Calculated properties

Task: estimate the HSE06 hybrid DFT result for K2O7PbTa2 in I4/mmm.
Answer: calculated smallest valence-to-conduction band gap at the same k-point 4.324 eV and reciprocal of the direction-averaged inverse hole effective mass 0.882 m₀

Q: What does DFT (PBEsol) give for Al2SnGeO7 in Cm?
A: The calculated smallest valence-to-conduction band gap at the same k-point is 2.683 eV.

Task: estimate the HSE06 hybrid DFT result for AsCoS in P21/c.
Answer: calculated smallest valence-to-conduction band gap at the same k-point 1.437 eV

Task: estimate the rVV10 result for Mg2SnTe4 in I-42m.
Answer: calculated smallest valence-to-conduction band gap at the same k-point 0.710 eV

Task: estimate the GW (G0W0 from PBEsol) result for h-O3W in P6/mmm.
Answer: calculated smallest valence-to-conduction band gap at the same k-point 2.152 eV
In the lab, O3W (P21/c) shows a smallest direct gap of 3.5 eV (direct optical gap, photoelectrochemical).

Task: estimate the DFT-LDA result for GaS in P-3m1.
Answer: calculated smallest valence-to-conduction band gap at the same k-point 1.373 eV
Experimentally, GaS (P63/mmc) has a smallest direct gap of 2.83 eV (single crystal, 298 K, E0 reflection peak at zone centre, possibly excitonic, same for both polarizations).

Task: estimate the GW (G0W0 from HSE06) result for wurtzite ZnSe in P63mc (-2.25% uniaxial strain along [1-100], other dimensions held).
Answer: calculated smallest valence-to-conduction band gap at the same k-point 2.898 eV
Experimentally, unstrained ZnSe (wurtzite, P63mc) has a band gap of 2.8 eV.

Q: What does LC-ωPBE give for HgLi2S2SnTe2 in C2 (under +3.6% shear between [010] and [001])?
A: The calculated smallest valence-to-conduction band gap at the same k-point is 6.354 eV.

Q: What does HSE06 hybrid DFT give for alpha-PbO2-type O2Sn (under biaxial strain of -4.5% in the (100) plane)?
A: The calculated smallest valence-to-conduction band gap at the same k-point is 3.312 eV, the reciprocal of the direction-averaged inverse hole effective mass is 1.520 m₀ and the median energy of optical transitions is 11.35 eV.
Measurements on O2Sn (Pbcn) find a band gap of 3.74 eV (film, optical transmission).

Task: estimate the PBE0 result for Ag2GaInS4 in I-42m.
Answer: calculated smallest valence-to-conduction band gap at the same k-point 2.200 eV and median energy of optical transitions 7.461 eV

Task: estimate the rev-vdW-DF2 result for BiIn2Te6Y in Cm (remark: doubtful: the gap is so narrow that the bands may be crossed or inverted).
Answer: calculated smallest valence-to-conduction band gap at the same k-point 0.454 eV

Task: estimate the GLLB-SC result for Br4CuIn in C2/m (under biaxial strain of +2.4% in the (100) plane).
Answer: calculated smallest valence-to-conduction band gap at the same k-point 2.206 eV

Q: What does HSE06 hybrid DFT give for cubic HfO3Pb?
A: The calculated smallest valence-to-conduction band gap at the same k-point is 3.548 eV and the reciprocal of the direction-averaged inverse hole effective mass is 0.468 m₀.
Experiment gives HfO3Pb (perovskite, Pbam) a band gap of 3.4 eV (optical measurement).

Q: What does DD-PBE0 give for O in Cmcm (input structure in space group P-1)?
A: The calculated smallest valence-to-conduction band gap at the same k-point is 1.906 eV.

Q: What does HSE06 hybrid DFT give for Al2AsGa3P4 in R3m?
A: The calculated smallest valence-to-conduction band gap at the same k-point is 2.377 eV.

Q: What does RS-DDH give for chalcopyrite AgGaS2 (biaxially strained by +1.6% in the (110) plane, cell otherwise fixed)?
A: The calculated smallest valence-to-conduction band gap at the same k-point is 2.080 eV.
Experiment gives unstrained AgGaS2 (I-42d) a band gap of 2.7 eV (77 K, photoluminescence excitation).

Q: What does HSE06 hybrid DFT give for Ge7Si3 in I-4m2?
A: The calculated smallest valence-to-conduction band gap at the same k-point is 0.954 eV.

Task: estimate the DD-r2SCANH result for LiO3Ta in Pnma.
Answer: calculated smallest valence-to-conduction band gap at the same k-point 4.971 eV
When LiO3Ta (R3c) is measured, the smallest direct gap is 4.9 eV (298 K).

Task: estimate the HISS result for chalcopyrite-type Sb2SnZn (+0.8% axial strain in the [110] direction).
Answer: calculated smallest valence-to-conduction band gap at the same k-point 0.855 eV
As measured, unstrained Sb2SnZn (chalcopyrite, I-42d) has a band gap of 0.4 eV.

Task: estimate the PBEsol0 result for 4H-Si in P63/mmc.
Answer: calculated smallest valence-to-conduction band gap at the same k-point 2.669 eV
Experiment gives Si (Fd-3m) a smallest direct gap of 3.4 eV (300 K).

Task: estimate the DD-PBE0 result for BaTiAs2O8 in C2/m.
Answer: calculated smallest valence-to-conduction band gap at the same k-point 5.338 eV and median energy of optical transitions 11.82 eV

Q: What does DFT (PBEsol) give for GeSi5 in C222 (under biaxial strain of +3% in the (001) plane) (remark: doubtful: the gap is so narrow that the bands may be crossed or inverted)?
A: The calculated smallest valence-to-conduction band gap at the same k-point is 0.169 eV.

Q: What does TASK give for Mg2N4SiTi in Pmn21?
A: The calculated smallest valence-to-conduction band gap at the same k-point is 3.949 eV.

Task: estimate the PBEsol+D3(BJ) result for GeO4Sn in C2.
Answer: calculated smallest valence-to-conduction band gap at the same k-point 2.615 eV

Q: What does evGW0@PBEsol give for Hg3S4Sn in P-43m (under biaxial strain of -1% in the (001) plane)?
A: The calculated smallest valence-to-conduction band gap at the same k-point is 1.537 eV.

Q: What does DD-RSH-CAM give for α-cristobalite GeO2 in P41212 (+2% axial strain in the [100] direction)?
A: The calculated smallest valence-to-conduction band gap at the same k-point is 8.265 eV.
Experiment gives unstrained GeO2 (rutile, P42/mnm) a band gap of 4.68 eV.

Task: estimate the PBE0@PBE result for BaO6Sb2 in P-31m.
Answer: calculated smallest valence-to-conduction band gap at the same k-point 5.561 eV

Task: estimate the rVV10 result for Be5Cd3S4Se4 in P3m1.
Answer: calculated smallest valence-to-conduction band gap at the same k-point 0.654 eV

Q: What does rVV10 give for C6H6Br2N2O in P-1?
A: The calculated smallest valence-to-conduction band gap at the same k-point is 2.274 eV.

Q: What does evGW@r2SCAN give for C7H10Se5 in P1?
A: The calculated smallest valence-to-conduction band gap at the same k-point is 4.043 eV.

Q: What does DD-r2SCANH give for thiourea (CH4N2S) phase VI in Pnma (P = 2 GPa)?
A: The calculated smallest valence-to-conduction band gap at the same k-point is 5.658 eV.

Q: What does DFT-LDA give for MgCd2Hg2Te5 in I-4m2 (+2% uniaxial strain along [001], other dimensions held) (remark: doubtful: the gap is so narrow that the bands may be crossed or inverted)?
A: The calculated smallest valence-to-conduction band gap at the same k-point is 0.026 eV.